Computed values

hexagonal ZrN (P6_3/mmc), (0001) plane strained biaxially by +3%, remaining dimensions unchanged by r2SCAN => electronic DOS in a window of about ±0.2 eV centered on the Fermi energy 0.250 states/eV per atom
orthorhombic Sb2AsClI2 (Pmc2_1) by PBE+D3(BJ) => volume per atom 30.9 Å³ per atom
monoclinic TaLaSr2N4 (C2/m) by MACE-MPA-0 (machine-learned potential) (remark: without LO-TO splitting) => ω_max(Γ) 563 cm⁻¹
orthorhombic C (Fmmm), [010]–[001] shear strain: +1.5% by GFN1-xTB (tight binding) (remark: without LO-TO splitting) => ω_max(Γ) 1501 cm⁻¹ [lab value: C (Fmmm): highest zone-centre phonon 1584 cm⁻¹ (nanostructure, Raman)]
trigonal ScGe2SbS5 (P3m1) by vdW-DF => hole eff. mass (directional harmonic avg.) 1.350 m_0
NaLiTa2O6 (Pmm2) by PBEsol => volume per atom 12.3 Å³ per atom
cubic Ni4N (P-43m) by PBE => electronic DOS in a window of about ±0.2 eV centered on the Fermi energy 0.932 states/eV per atom
Cs2HgF4 (I4/mmm) by LDA => volume per atom 20.6 Å³ per atom
cubic TiNiPr2O6 (Fm-3m) by PBEsol => volume per atom 11.2 Å³ per atom
NaY2FeO6 (R-3), +3% uniaxial strain along [0001] by HSE06 => total magnetic moment per atom 0.30 μB/atom
rhombohedral Al2O3 (R3m) by PBEsol => lowest Γ-point phonon frequency excluding acoustic modes (imaginary reported as negative) 225.7 cm⁻¹, average ε_∞ 3.293 [lab value: Al2O3 (phase not stated): electronic permittivity 3.1 (from n squared)]
tetragonal SnK2Cl6 by PBEsol => volume per atom 27.5 Å³ per atom [lab value: volume 27.61 Å³/atom (diffraction)]